Compound; Symmetry; System; Theory; Remark; Result; observed
MnCoPd2; No. 47; +2.4% (100) biaxial strain; DFT-PBEsol; -; "mean density of states in a window of roughly ±0.2 eV centred on EF 0.877 states/eV per atom; average electron speed at the Fermi level 3.037 10⁵ m/s; spin polarization around the Fermi energy -63.67 %; largest local spin magnetic moment μ_spin 3.791 μ_B"; -
GeSi3; No. 156; at the lattice parameters of SnSi3; DFT-r2SCAN; -; calculated direct band gap 0.584 eV; -
pilsenite (Bi4Te3); No. 166; -; DFT-PBE; -; cell volume per atom 36.5 A^3/atom; volume = 34.22 Å³/atom (diffraction)
GaSb; -; +3% uniaxial strain parallel to [110]; DFT-PBE; -; "crystallographic density Dx 5.215 g/cm³; mean distance to the closest neighbouring atom 2.693 angstrom; shortest Ga nearest-neighbour distance 2.693 angstrom; maximum first-shell bond length around gallium 2.720 angstrom; average strain perpendicular to the loading direction -0.678 %"; unstrained GaSb (F-43m): density = 5.619 g/cm³ (single crystal, 293 K)
wurtzite SiGe; -; -; PET-OMat-S (machine-learned potential); -; "polycrystalline transverse sound velocity 3.692 km/s; ΘD (elastic) 433.8 K"; -
HfPtSi; Pnma; +1.2% biaxial strain in the (001) plane; PET-MAD-S 1.6 (machine-learned potential); -; cell volume per atom 16.2 A^3/atom; unstrained HfPtSi (Pnma): volume = 15.91 Å³/atom (diffraction)
MnCoNi2; No. 47; -1% uniaxial strain parallel to [001]; DFT-PBEsol; -; "mean density of states in a window of roughly ±0.4 eV centred on EF 1.278 states/eV per atom; largest local spin magnetic moment μ_spin 2.699 μ_B; ΔE vs. the undeformed cell 1.022 meV atom⁻¹; uniaxial stress σ (positive in tension) -3.040 GPa"; -
CoSi; No. 59; -; MS2; -; total magnetic moment per atom 0.31 μB/atom; -
high tridymite (SiO2); -; -0.8% uniaxial strain parallel to [0001]; DFT-PBEsol; -; "ΔE vs. the undeformed cell 0.775 meV atom⁻¹; uniaxial stress σ (positive in tension) -1.640 GPa"; -
Mg3SbBi; No. 156; -; PBE+D3(BJ); without LO-TO splitting; highest-frequency Γ mode without LO–TO splitting 248 cm-1; -
Mg3As2; No. 224; -; PBE0; -; calculated Eg 2.17 eV; Mg3As2 (cubic, Ia-3): band gap = 2.6 eV
Mg2ZnO3; P3m1; P3m1 order with 17% unlike pairs; HSE06@PBE; -; calculated Eg 3.69 eV; -
W3MoS8; No. 187; -; SevenNet-0 (machine-learned potential); doubtful: it includes the strain energy of another functional's geometry; formation energy from the elements -0.88 eV atom⁻¹; -
CrPtSe4; No. 164; -; r2SCAN+rVV10; -; calculated Eg 0.00 eV; -
ScInSi2O7; No. 5; under 12 GPa pressure; DFT-PBEsol; -; "lattice parameter along the a axis 6.475 angstrom; unit-cell parameter b 8.273 angstrom; length of lattice vector c 4.630 angstrom; crystallographic density Dx 4.483 g/cm³; mean distance to the closest neighbouring atom 1.702 angstrom; shortest Sc nearest-neighbour distance 2.032 angstrom"; -
CrMoCSi; R3m; -; LAK; -; calculated Eg 0.00 eV; -
NbHg; Pmma; -; SevenNet-l3i5 (machine-learned potential); doubtful: it relaxed to a cell whose proportions differ from the given one's by over 8%; formation energy from the elements 0.27 eV atom⁻¹; -
PtAuZn2Ge2; No. 160; -; PET-OMat-S (machine-learned potential); -; bulk modulus 93 GPa; -
IrRu3O8; No. 65; -; MACE-MPA-0 (machine-learned potential); -; lowest optical phonon frequency at Γ (imaginary shown as negative) 142.7 cm-1; -
Cs4V2S5; No. 8; -2.4% (010) biaxial strain; DFT-PBEsol; -; cell volume per atom 38.5 A^3/atom; -
B1 RbF; -; -; RPBE; -; cell volume per atom 26.0 A^3/atom; volume = 22.43 Å³/atom (diffraction)
IrCS4; P21/c; +1.5% uniaxial strain along [100]; DFT-r2SCAN; -; calculated Eg 0.00 eV; -
CaAl2ZrO6; P4/mmm; -; SevenNet-0 (machine-learned potential); without LO-TO splitting; highest-frequency Γ mode without LO–TO splitting 835 cm-1; -
wurtzite BeTe; -; -; DFT-PBE; -; calculated Eg 2.92 eV; BeTe (F-43m): band gap = 2.8 eV